DFT results

Experimentally, GaAl2N3 (alloy, P63mc) has a band gap of 4.87 eV (film, optical transmittance and reflectance). We ran HSE06 on GaAl₂N₃ (space group P3̄m1, trigonal) ([0001], [11̄00] shear strain component = +2.4%) and found that its computed band gap is 4.09 eV.
We ran TASK on HfPtGe (space group Pnma, orthorhombic) and found that its computed band gap is 0.00 eV.
When BeCdO₂ (space group I4̄2d, tetragonal) is calculated with PBEsol, the computed band gap is 1.41 eV.
When AgPN₂ (space group I4̄2d, tetragonal) (at p = 12 GPa) is calculated with MS0, the computed band gap is 2.37 eV.